Lu5BiSe4 (Immm); PBEsol; formation energy from the elements: -1.42 eV per atom
CuAuBi2Te6 (Cm), +0.8% uniaxial strain along [001]; r2SCAN; energy relative to the unstrained structure: 0.345 meV atom⁻¹; longitudinal stress in uniaxial tension (+) or compression (−): 0.395 GPa
Sr4CuAuSb2 (P4/mmm); optB88-vdW; compression modulus: 39 GPa
AgCuAl2S4 (I-42m), under 5 GPa pressure; r2SCAN; CBM effective mass: 0.26 m0
In4AlAsSb4 (R3m); PET-OMAD-S (machine-learned potential); volume per atom: 32.1 Å³ per atom
TiRuPt2Si5 (P3m1); PET-OMat-S (machine-learned potential); Hill-averaged shear modulus GH: 33.74 GPa; polycrystalline Young's modulus (Hill): 94.46 GPa; elastic tensor component C11: 203.4 GPa; elastic tensor component C12: 120.0 GPa; elastic tensor component C13: 141.0 GPa; elastic tensor component C33: 204.3 GPa
Ti2Fe2Rh2InAl (P-4m2); r2SCAN; Hill-averaged shear modulus GH: 116.1 GPa; polycrystalline Young's modulus (Hill): 292.4 GPa; elastic tensor component C11: 355.7 GPa; elastic tensor component C12: 116.6 GPa; elastic tensor component C13: 132.7 GPa; elastic tensor component C33: 344.3 GPa
TiPt2Si6 (P-3m1); HSE06 (remark: doubtful: it includes the strain energy of another functional's geometry); formation energy from the elements: -0.39 eV per atom
Zr2SnTiTe8 (C2/m); r2SCAN+D3(BJ); volume per atom: 31.5 Å³ per atom
Sn5S7 (P-3m1), -0.8% biaxial strain in the (0001) plane; rev-vdW-DF2 (remark: doubtful); energy relative to the unstrained structure: 0.743 meV atom⁻¹
Fe2Pd3Au (P4/mmm), AFM stacking of FM (110) layers; PBEsol; near-Fermi-level density of states (DOS, window half-width ≈ 0.4 eV): 1.315 states/eV per atom; maximum site-projected spin moment: 2.939 Bohr magnetons; energy relative to the ferromagnetically initialized state: 188.7 meV per Fe atom
CaCrCl6 (R-3); r2SCAN+rVV10; volume per atom: 23.3 Å³ per atom
RbTlSc2S4 (P-6m2); HSE06; calculated energy gap: 2.19 eV
Ti6TaAl5 (Cmmm); vdW-DF-cx; calculated energy gap: 0.00 eV
Lu3CuO6 (P-1), -3% uniaxial strain along [010]; HSE06; calculated minimum vertical band gap: 2.263 eV
Sr3SiO (Pnma), (001)-plane biaxial strain: -1.2%; PBEsol; volume per atom: 24.5 Å³ per atom; vs lab value: unstrained Sr3SiO (Pnma): volume 25.54 Å³/atom (diffraction)
MnN (manganese mononitride) (I4/mmm), (100)-plane biaxial strain: -1%; PBEsol; near-Fermi-level density of states (DOS, window half-width ≈ 0.4 eV): 0.566 states/eV per atom; maximum site-projected spin moment: 2.696 Bohr magnetons; energy relative to the unstrained structure: 2.561 meV atom⁻¹; avg. in-plane stress (+ = tension): -4.873 GPa; vs lab value: unstrained MnN (θ, tetragonally distorted rocksalt, I4/mmm): ordered moment 3.3 μB (for Mn, 298 K, neutron powder diffraction)
IrCu5Al (R3m); PET-OMAD-S (machine-learned potential); volume per atom: 12.4 Å³ per atom
CoPd2PtSe6 (R-3); HSE06; near-Fermi-level density of states (DOS, window half-width ≈ 0.2 eV): 0.364 states/eV per atom
Y2OS2 (P21/c); HSE06; formation energy from the elements: -2.87 eV per atom
La3Zr3Pd8 (R3), in the La3Y3Pd8 lattice; HSE06; calculated energy gap: 0.00 eV
ordered ZnSe0.2Te0.8 (Cm), +3% uniaxial deformation along [001]; mBJ; CBM effective mass: 0.17 m0
BaCr2O5 (Pmmn), +1.5% uniaxial strain along [001]; HSE06; calculated minimum vertical band gap: 2.845 eV; energy relative to the unstrained structure: 0.518 meV atom⁻¹; longitudinal stress in uniaxial tension (+) or compression (−): 0.797 GPa
Au5Ag4Sb (P3m1), under 16 GPa pressure; revTPSS; calculated energy gap: 0.00 eV